First-principles data

Calculations on monoclinic InGa$_{2}$Al$_{3}$As$_{4}$Sb$_{2}$ [Cm] (+1.5% axial strain in the [100] direction) with hybrid DFT (HSE06) yield a theoretical bandgap of 0.77 eV.
With r2SCAN+D3(BJ), we obtain for monoclinic Sn$_{3}$S$_{2}$Se$_{4}$ [Cm] (+1% equibiaxial strain in (001)) a strain energy per atom of 1.106 meV per atom and an average in-plane stress (tensile positive) of 0.681 GPa.
With WC, we obtain for cubic Re$_{3}$Sn [Pm-3n] a density of electronic states g(E) within roughly 0.2 eV on either side of the Fermi level of 1.027 states/eV per atom.
With SOGGA, we obtain for rhombohedral Ti$_{2}$N [R-3m] (fixed Mo$_{2}$N cell) a density of electronic states g(E) within roughly 0.2 eV on either side of the Fermi level of 0.901 states/eV per atom, an average v$_{F}$ of 2.701 10⁵ m/s, an isotropically averaged Drude plasma energy of 4.346 eV, an ab-plane unscreened plasma frequency of 4.215 eV, an intraband plasma energy for polarisation parallel to the c axis of 4.596 eV and a direction-averaged ρλ of 8.391 10⁻¹⁶ Ω m².
Calculations on tetragonal Pt$_{8}$Ga [I4/mmm] with PET-OMat-S (machine-learned potential) yield a bulk modulus B of 228 GPa.
With DFT (PBEsol), we obtain for beta-BaZrP$_{2}$O$_{8}$ a min. optical phonon freq. at Γ (imag. as negative) of -45.46 1/cm.
Calculations on monoclinic Sr$_{4}$AgAs [P2/m] (fixed Ba$_{4}$AgAs cell) with r2SCAN+SOC yield a density of electronic states g(E) within roughly 0.2 eV on either side of the Fermi level of 0.657 states/eV per atom.
With DFT (r2SCAN), we obtain for half-Heusler NbIrGe a harmonic average of the effective mass of holes over crystal directions of 0.650 m_e.
Calculations on NiAs-type MgTe [P63/mmc] with PET-MAD-S 1.6+D3(BJ) (machine-learned potential) yield a mean atomic volume of 25.7 A^3/atom. Measurements on MgTe (P63mc) find a volume of 32.42 Å³/atom (diffraction).
With evGW@r2SCAN, we obtain for orthorhombic InSbSe$_{3}$ [Cmc2$_{1}$] (+3% uniaxial deformation along [100], cell otherwise fixed) a theoretical bandgap of 0.59 eV. Experimentally, unstrained InSbSe3 (Pnma) has a band gap of 0.92 eV (optical measurement).
With r2SCAN+D4, we obtain for rhombohedral In$_{7}$N$_{2}$P$_{5}$ [R3m] a ΔE$_{f}$ of -0.16 eV atom⁻¹.
With PET-OMat-S+D3(BJ) (machine-learned potential), we obtain for trigonal Mg$_{2}$GeO$_{4}$ [P-3m1] a mean atomic volume of 11.1 A^3/atom. As measured, Mg2GeO4 (Fd-3m) has a volume of 10.01 Å³/atom (diffraction).